Computed values

[r2SCAN+rVV10] trigonal S2Se2SnTi [P3m1, #156]: formation enthalpy = -0.95 eV/atom
[r2SCAN0] orthorhombic Ca6GeO2Si [Imm2, #44]: calculated bandgap = 1.28 eV; vs measured: Ca6GeO2Si (alloy, Pnma): band gap 0.84 eV (diffuse reflectance)
[HISS+SOC] tetragonal AgBaIn6 [P4/mmm, #123]: calculated bandgap = 0.00 eV
[BEEF-vdW] rhombohedral InNi6Sn5 [R32, #155]: formation enthalpy = -0.19 eV/atom
[r2SCAN] rhombohedral ClCsF6 [R-3, #148], +0.8% biaxial strain in the (0001) plane: volume per atom = 17.4 Å³/atom
[HSE06] cubic PSc4Se3 [Pm-3m, #221], +2% biaxial strain in the (111) plane (remark: without LO-TO splitting): top zone-centre optical mode = 285 cm^-1
[PET-OMat-S (machine-learned potential)] Zn2GeSiSb4 [I-42m]: Hill shear modulus = 22.53 GPa, Hill-averaged Young's modulus = 58.28 GPa, single-crystal elastic constant C11 = 68.76 GPa, single-crystal elastic constant C12 = 36.68 GPa, single-crystal elastic constant C13 = 37.95 GPa, single-crystal elastic constant C33 = 60.68 GPa
[r2SCAN-L] CuNi3Al4 [Cmmm]: formation enthalpy = -0.56 eV/atom
[SevenNet-l3i5 (machine-learned potential)] rhombohedral Ru3Si4W [R3, #146]: volume per atom = 13.6 Å³/atom
[HSE06] monoclinic Nb2O7Sr2 [C2/m, #12]: formation enthalpy = -2.99 eV/atom
[DD-PBE0+SOC] orthorhombic AlGaInSb3 [C222_1, #20]: calculated bandgap = 0.43 eV
[r2SCAN] Ba2PdCu [R3m]: volume per atom = 37.1 Å³/atom